Calculated properties

[LDA] ordered Sc2Te0.75Se0.25 [Amm2]: density of states within about 0.4 eV of the Fermi level = 0.913 states/eV per atom
[LDA] Mg2FeO4 [Cmmm], spins parallel: density of states within about 0.4 eV of the Fermi level = 0.473 states/eV per atom, spin polarisation near the Fermi level = -99.88 %, largest spin moment on one atom = 1.634 μB
[PBEsol+D3(BJ)] C14H10N4S4 [P-1], at 1 GPa: density of states within about 0.4 eV of the Fermi level = 0.150 states/eV per atom
[HSE03] TaNb5C3S6 [Cm]: density of states within about 0.4 eV of the Fermi level = 0.239 states/eV per atom
[LDA] NiPdZn10 [Imm2], +1.5% strain applied along the [010] axis: density of states within about 0.4 eV of the Fermi level = 0.283 states/eV per atom
[LDA] Hf3Fe2Ni [I4/mmm], ordered I4/mmm structure with 56% unlike-atom pairs: density of states within about 0.4 eV of the Fermi level = 0.789 states/eV per atom
[vdW-DF] Cr2Se3 [P-31c]: density of states within about 0.4 eV of the Fermi level = 0.274 states/eV per atom, spin polarisation near the Fermi level = 93.90 %, largest spin moment on one atom = 3.106 μB; vs expt.: Cr2Se3 (R-3): ordered moment 2.6 μB (for Cr, 6.5 K, quoted from the magnetic structure study of Adachi et al.)
[r2SCAN+rVV10] Ru2SiGe [Fm-3m]: density of states within about 0.4 eV of the Fermi level = 0.190 states/eV per atom
[r²SCAN] ScMn3S4 [R-3m]: density of states within about 0.4 eV of the Fermi level = 0.346 states/eV per atom, largest spin moment on one atom = 4.177 μB
[SOGGA] Zr4FeN2 [Cmcm], antiferromagnetic order between adjacent (001) planes: density of states within about 0.4 eV of the Fermi level = 0.553 states/eV per atom
[HLE17] HfMn2Hg3 [P4/mmm]: density of states within about 0.4 eV of the Fermi level = 0.661 states/eV per atom, largest spin moment on one atom = 4.148 μB
[r²SCAN] VAu4 [C2/m]: density of states within about 0.4 eV of the Fermi level = 0.450 states/eV per atom, largest spin moment on one atom = 2.444 μB; vs expt.: VAu4 (I4/m): ordered moment 1 μB (for V, pulsed-field magnetization)
[PBEsol] ordered Hf0.25Zr0.25Ti0.5Si2 [Pm], (100) in-plane biaxial strain of +1.6%, no out-of-plane cell relaxation: density of states within about 0.4 eV of the Fermi level = 0.298 states/eV per atom, energy relative to the unstrained cell = 7.326 meV/atom, mean in-plane stress, positive in tension = 4.874 GPa
[PBEsol+D3(BJ)] Cu4Cd3SnBi4 [P-43m]: density of states within about 0.4 eV of the Fermi level = 0.358 states/eV per atom
[N12] Sn7Ge6Si [R3m]: density of states within about 0.4 eV of the Fermi level = 0.089 states/eV per atom
[HSE06] Pb3ZnHg2Te6 [Cmmm]: density of states within about 0.4 eV of the Fermi level = 0.264 states/eV per atom